DFT results

Calculations on Bi2Mg [I4122] with GGA-PBEsol (remark: without LO-TO splitting) yield a top zone-centre optical mode of 232 cm⁻¹.

Calculations on alpha-Sr2VO4 [I4/mmm] with r²SCAN (remark: without LO-TO splitting) yield a top zone-centre optical mode of 568 cm⁻¹. Experiment gives it a highest zone-centre phonon of 605 cm⁻¹ (polycrystal, 280 K, Lorentz fit to infrared reflectivity).

Calculations on YCd2SbO6 [R3] (+1.5% shear strain between [0001] and [11-20]) with r²SCAN (remark: without LO-TO splitting) yield a top zone-centre optical mode of 711 cm⁻¹.

With rVV10, we obtain for WCu2Br6 [R-3] (remark: without LO-TO splitting) a top zone-centre optical mode of 199 cm⁻¹.

Calculations on Ru5Ge [P2/m] (+2% uniaxial strain along [010], other dimensions held) with r²SCAN (remark: without LO-TO splitting) yield a top zone-centre optical mode of 240 cm⁻¹.

Calculations on In4ZnP4S [R3m] with r²SCAN (remark: without LO-TO splitting) yield a top zone-centre optical mode of 359 cm⁻¹.

With SevenNet-0 (machine-learned potential), we obtain for Bi2Sr2O7 [Imma] (remark: without LO-TO splitting) a top zone-centre optical mode of 658 cm⁻¹.

Calculations on zinc-blende SiGe [F-43m] (+2.4% biaxial strain in the (110) plane) with Tersoff (force field) (remark: without LO-TO splitting) yield a top zone-centre optical mode of 437 cm⁻¹. As measured, Si0.5Ge0.5 (diamond-type random alloy, Fd-3m) has a highest zone-centre phonon of 490 cm⁻¹ (film, 300 K, Raman scattering).

Calculations on AuNb2C [R-3m] (+1.5% (10-10) biaxial strain) with MACE-MPA-0 (machine-learned potential) (remark: without LO-TO splitting) yield a top zone-centre optical mode of 458 cm⁻¹.

With PET-OMAD-S (machine-learned potential), we obtain for GaLiTe2 [I4/mcm] (remark: without LO-TO splitting) a top zone-centre optical mode of 220 cm⁻¹. Experiment gives GaLiTe2 (I-42d) a highest zone-centre phonon of 340 cm⁻¹ (Raman and infrared spectra).

With GGA-PBEsol, we obtain for In2RuFeSc2 [Amm2] (+2.4% axial strain in the [100] direction) (remark: without LO-TO splitting) a top zone-centre optical mode of 280 cm⁻¹.

Calculations on AsSBr [P-1] (pressure: 2 GPa) with PET-OMat-S+D3(BJ) (machine-learned potential) (remark: without LO-TO splitting) yield a top zone-centre optical mode of 340 cm⁻¹.

Calculations on PdFe4Zr [F-43m] with GGA-PBEsol (remark: without LO-TO splitting) yield a top zone-centre optical mode of 363 cm⁻¹.

With r2SCAN+rVV10, we obtain for rhombohedral graphite (C) [R-3m] (at 1.5 GPa) (remark: doubtful: the k-mesh, or the interpolation on it, may be too coarse; without LO-TO splitting) a top zone-centre optical mode of 1599 cm⁻¹. In the lab, C (diamond, Fd-3m) at ambient pressure shows a highest zone-centre phonon of 1332 cm⁻¹ (single crystal, Raman).

With GGA-PBEsol, we obtain for Co3Ru3MoTi [P-4m2] (remark: without LO-TO splitting) a top zone-centre optical mode of 266 cm⁻¹.

With r²SCAN, we obtain for CuSi [Immm] (remark: without LO-TO splitting) a top zone-centre optical mode of 417 cm⁻¹.

Calculations on Pt3Cr2 [I4/mmm] (cell parameters taken from V2Pt3) with GGA-PBEsol (remark: without LO-TO splitting) yield a top zone-centre optical mode of 282 cm⁻¹.

Calculations on CuAuSn [I4/mmm] (+1.5% biaxial strain in the (001) plane, other dimensions held) with r²SCAN (remark: without LO-TO splitting) yield a top zone-centre optical mode of 164 cm⁻¹.

Calculations on RbScO2 [P63/mmc] with LDA (remark: without LO-TO splitting) yield a top zone-centre optical mode of 600 cm⁻¹.

With GGA-PBEsol, we obtain for Sr2HfS4 [I4/mmm] (remark: without LO-TO splitting) a top zone-centre optical mode of 403 cm⁻¹.

With PET-OMAD-S (machine-learned potential), we obtain for MgAl2GeN4 [I-42m] (remark: without LO-TO splitting) a top zone-centre optical mode of 706 cm⁻¹.

With GGA-PBEsol, we obtain for Ag2KSbSe3S [Cm] (remark: without LO-TO splitting) a top zone-centre optical mode of 341 cm⁻¹.

With PET-OMAD-S (machine-learned potential), we obtain for ordered Ge0.125Si0.875C [F-43m] (remark: without LO-TO splitting) a top zone-centre optical mode of 821 cm⁻¹.

Calculations on AlHf2N [R-3m] with GGA-PBEsol (remark: without LO-TO splitting) yield a top zone-centre optical mode of 549 cm⁻¹.